Simulation summary

[GFN1-xTB (tight binding)] InGaP2 [P3m1, No. 156]: mean atomic volume = 24 Å³/atom
[DFT (LDA)] Ag2PbSiO4 [P-3m1, No. 164], at 4 GPa: lattice parameter along the a axis = 2.910 Å, lattice parameter c = 14.48 Å, mass density = 8.054 g cm⁻³, avg. NN distance r_NN = 2.091 Å, mean distance between the silicon site and the 6 closest atoms = 1.870 Å
[MACE-MPA-0 (machine-learned potential)] SnSiO4 [Pmn21, No. 31]: mean atomic volume = 10 Å³/atom
[PW91] PbSiC2 [P3m1, No. 156], biaxially strained by -1% in the (10-10) plane: computed bandgap energy = 0.7 eV
[r2SCAN+D4] GaP [R-3m, No. 166], biaxially strained by +1% in the (11-20) plane: low-frequency dielectric constant = 12 [measured: unstrained GaP (cubic, F-43m): static permittivity = 11.1]
[DFT-PBE] Ga4AlP5 [Imm2, No. 44], biaxially strained by -1.5% in the (010) plane: hole effective mass (harmonic mean over directions) = 0.240 m0, strain energy per atom = 5.332 meV per atom, mean in-plane stress σ_∥ (positive = tensile) = -2.667 GPa
[PBE0@PBE] δ-GaSe, biaxially strained by +4.5% in the (0001) plane (remark: doubtful: the step to a band edge, which was taken from another method's bands, may not hold here): computed bandgap energy = 0.0 eV [measured: GaSe (P63mc): band gap = 3.0 eV (film, 2 layers, 77 K, scanning tunnelling spectroscopy)]
[DFT-PBEsol] SnSi2O6 [C2, No. 5], biaxially strained by +1.2% in the (100) plane: maximum distance from O to its first-shell neighbors = 1.637 Å, strain component in the direction normal to (100) = -0.910 %
[DFT (LDA)] Mo2Pt4NiSi5 [Pm], -1% uniaxial strain along [001]: electronic density of states near the Fermi level (within about 0.4 eV) = 0.472 states/eV per atom
[PET-OMat-S (machine-learned potential)] W3MoSi8 [C2/m, No. 12], biaxially strained by +3% in the (010) plane: mean atomic volume = 14 Å³/atom
[PET-OMAD-S+D3(BJ) (machine-learned potential)] InGa3TeSe3 [P3m1, No. 156], biaxially strained by -0.8% in the (0001) plane: mean atomic volume = 25 Å³/atom
[DFT-PBE] CdZn3S4 [P3m1, No. 156], biaxially strained by +0.75% in the (10-10) plane: lowest q = 0 optical phonon frequency ν_opt (minus sign if imaginary) = 43.18 cm⁻¹, mean electronic dielectric constant ε_∞ = 5.989
[DFT-PBEsol] wurtzite SiC, under uniaxial strain of -1.5% in the [0001] direction, other dimensions fixed (remark: without LO-TO splitting): highest Γ-point phonon frequency = 851 cm⁻¹ [measured: unstrained SiC (3-layer polytype, F-43m): highest zone-centre phonon = 795 cm⁻¹ (Raman)]
[DFT (LDA)] HfTiSi4 [Amm2], -3.6% biaxial strain in the (010) plane: electronic density of states near the Fermi level (within about 0.2 eV) = 0.273 states/eV per atom
[SCAN] Si3GeSn2 [Imm2, No. 44]: electronic density of states near the Fermi level (within about 0.2 eV) = 0.047 states/eV per atom
[DFT-PBEsol] In6P5Sb [Cm], -0.5% uniaxial strain along [100]: strain energy per atom = 0.118 meV per atom, uniaxial stress (+ tensile, − compressive) = -0.280 GPa
[AM05] La2FeO4 [I4/mmm]: electronic density of states near the Fermi level (within about 0.2 eV) = 0.330 states/eV per atom, spin polarization around the Fermi energy = -39.26 %, largest atomic spin magnetic moment = 2.670 μB
[PBE+D3(BJ)] Al4TeSeS2 [P3m1, No. 156], biaxially strained by +1.5% in the (0001) plane: mean atomic volume = 25 Å³/atom
[HSE06@PBE] LiH2AlCO5 [Imma, No. 74]: computed bandgap energy = 7.5 eV
[DFT (LDA)] YMoSe3 [P3m1], +2.4% biaxial strain in the (0001) plane: electronic density of states near the Fermi level (within about 0.2 eV) = 0.734 states/eV per atom, spin polarization around the Fermi energy = -10.48 %, largest atomic spin magnetic moment = 1.124 μB
[MACE-MPA-0 (machine-learned potential)] β-GeTe: incompressibility = 49 GPa [measured: GeTe (R3m): bulk modulus = 35 GPa (synchrotron powder XRD in a diamond anvil cell)]
[DFT-PBE] TaVGe2 [R-3m, No. 166] (remark: not the ground state): magnetic moment = 0.2 μB/atom
[DFT-PBEsol] GaLuO3 [R3, No. 146]: m_e* = 0.33 m0
[RPBE] Tl2N2O3S3 [Pm, No. 6] (remark: doubtful: it includes the strain energy of another functional's geometry): enthalpy of formation = 0.0 eV/atom
[DFT-PBE] Ru2GeSi [P4/mmm, No. 123], at 8 GPa: mean atomic volume = 13 Å³/atom
[DFT-PBEsol] orthorhombic W2C, under uniaxial strain of +1.6% in the [001] direction, other dimensions fixed: electronic density of states near the Fermi level (within about 0.4 eV) = 0.477 states/eV per atom, strain energy per atom = 5.470 meV per atom, uniaxial stress (+ tensile, − compressive) = 8.751 GPa
[GFN1-xTB (tight binding)] Mo3WS8 [Imm2, No. 44] (remark: doubtful): hole effective mass (harmonic mean over directions) = 1.191 m0
[PET-OMAD-S (machine-learned potential)] Sr2ScTaO6 [P4/mmm, No. 123]: shear modulus (VRH average) = 88.06 GPa, E_VRH = 222.6 GPa, stiffness matrix element C11 = 345.1 GPa, stiffness matrix element C12 = 73.94 GPa, stiffness matrix element C13 = 71.17 GPa, stiffness matrix element C33 = 296.2 GPa
[DFT-PBE] CdMg3O4 [Cm, No. 8], under +5.4% shear between [010] and [001]: avg. NN distance r_NN = 2.014 Å, min. O–1NN distance = 1.963 Å, maximum distance from O to its first-shell neighbors = 2.212 Å
[DFT-r2SCAN] Pt: stiffness matrix element C44 = 62.86 GPa, Poisson's ratio from the Hill-averaged bulk and shear moduli = 0.406, v_L (polycrystal) = 4.049 km/s, transverse sound velocity v_t of the polycrystalline aggregate = 1.608 km/s, Debye temperature from elastic constants = 218.4 K [measured: C44 = 76.5 GPa (single crystal, 300 K), Poisson's ratio = 0.39 (298 K, annealed), longitudinal speed of sound = 4.08 km/s (polycrystal), transverse speed of sound = 1.67 km/s (298 K), Debye temperature = 225 K (fcc, 298 K)]
[DFT-PBEsol] Ru3CoAl6 [P3m1, No. 156], -0.5% strain applied along the [1-100] axis: electronic density of states near the Fermi level (within about 0.2 eV) = 0.501 states/eV per atom, strain energy per atom = 0.209 meV per atom, uniaxial stress (+ tensile, − compressive) = -0.886 GPa
[DFT-PBE] RuFe [Cmmm, No. 65]: mean atomic volume = 13 Å³/atom